Simulation summary

With r²SCAN, we obtain for the (01-11) surface of Hf2(CN2)N2 (P-3m1) a specific surface energy of 1.0 J/m². With r²SCAN, we obtain for the vanadium cobalt carbide V15CoC8 (Cm) an atomic volume of 11 A^3/atom. With r²SCAN, we obtain for the barium bismuth oxide Ba2Bi2O5 (P2_1/c) an electron density-of-states effective mass of 0.62 m0, a hole density-of-states effective mass of 1.74 m0, a minimum energy separation to the next conduction band for states near the CBM of 0.95 eV, an electron effective mass in the lightest direction of 0.45 m0, a heaviest principal electron mass of 0.77 m0 and an absolute CBM offset between spin channels of 0.00 eV. With r²SCAN+rVV10, we obtain for the magnesium gallium tin arsenide MgGa2SnAs4 (I-42m) a density of 4.87 g/cm³, an energy above the convex hull of competing phases of 24 meV/atom and a cohesive energy (E_coh) of 3.35 eV/atom. Calculations on an Ag substitutional on In (AgIn) in indium aluminum phosphide In3AlP4 (P-43m) with r²SCAN, against HSE06's band edges yield a donor ionisation energy (E_C − E_D) of 1.96 eV and a deepest defect energy level (above the VBM or below the CBM, whichever is closer) of 0.82 eV. With r²SCAN+rVV10, we obtain for ScCoC2 (P4/nmm) a formation enthalpy of -0.4 eV/atom. Calculations on the vanadium zinc nitride V3Zn2N (P4_132) with r²SCAN yield a formation enthalpy of -0.6 eV/atom. With r²SCAN, we obtain for Sc3SiTe2 (P-3m1) a shear modulus G of 43 GPa and a Young's modulus E of 106 GPa. With r²SCAN, we obtain for the Ti-Ni-Cu compound TiNi2Cu (Pmmn) an atomic volume of 12 A^3/atom. With r²SCAN, we obtain for the (0001) surface of Li-Ca compound Li3Ca2 (R-3m) a r2SCAN molecular adsorption energy of NH3 of -0.82 eV. With HSE06 with spin-orbit coupling where it matters, averaged at 300 K, over all directions, we obtain for the lead hafnium sulfide PbHfS3 (Pnma) an avg. m_h* at the HSE06 level of 0.84 m0. Calculations on the lanthanum cobalt gallium oxide La2CoGaO6 (R-3) with r²SCAN+rVV10, without spin-orbit coupling, over all directions yield an electron effective mass of 1.14 m0. With r²SCAN, we obtain for the (20-1) surface of Mo-Rh-Pt compound MoRh16Pt7 (Cm) a specific surface energy of 2.4 J/m². With r²SCAN+U, we obtain for the (12-1) surface of barium calcium molybdenum fluoride BaCaMoF7 (P2_1/c) an ionization potential of 5.8 eV. Calculations on the barium magnesium ruthenium oxide Ba7MgRu16O48 (P31m) with HSE yield a calculated band gap E_g of 1.9 eV. Calculations on ZrSi29N40 (Pm) with r²SCAN yield a formation enthalpy of -1.3 eV/atom. Calculations on BaZrTe3 (Pnma) with r²SCAN+rVV10 yield a formation enthalpy of -1.5 eV/atom. Calculations on the bismuth scandium oxide Bi15ScO24 (P1) with r²SCANh yield a calculated SOC-corrected band gap of 3.33 eV, a density of 8.27 g/cm³ and an energy above the convex hull of competing phases of 35 meV/atom. With r²SCAN+U, scaled to measurement, we obtain for the magnesium cadmium bromide MgCdBr4 (R-3m) a Mn²⁺ emission energy (r2SCAN+U) of 2.00 eV. Calculations on the magnesium iridium silicide Mg2Ir3Si (R-3m) with r²SCAN yield a magnetic moment of 0.0 Bohr magnetons per atom. Calculations on beta-silver vanadium trioxide (Cm) with r²SCAN yield an atomic volume of 12 A^3/atom. In the lab, AgVO3 (C2/c) shows a volume of 14.08 Å³/atom (diffraction). Calculations on the (131) surface of scandium tungsten boride ScWB3 (Cmcm) with r²SCAN (remark: on (131), with the saddle 1.19 eV below the gas) yield a dissociative adsorption barrier of gas-phase CO2 (r2SCAN) of 0.00 eV. Calculations on Al in an interstitial position (Al_i) in M-yttrium orthotantalate with the study of a defect (r²SCAN, against HSE06's band edges) yield a defect formation energy E_f (E_F at midgap, most favorable chemical potentials) of -0.22 eV and an interstitial E_f at E_F = E_g/2 (elemental chemical potential) of -1.71 eV. With r²SCAN, we obtain for wurtzite cadmium(II) oxide a bulk modulus of 100 GPa. In the lab, CdO (monteponite, Fm-3m) shows a bulk modulus of 148 GPa (298 K, isothermal, K' fixed at 4).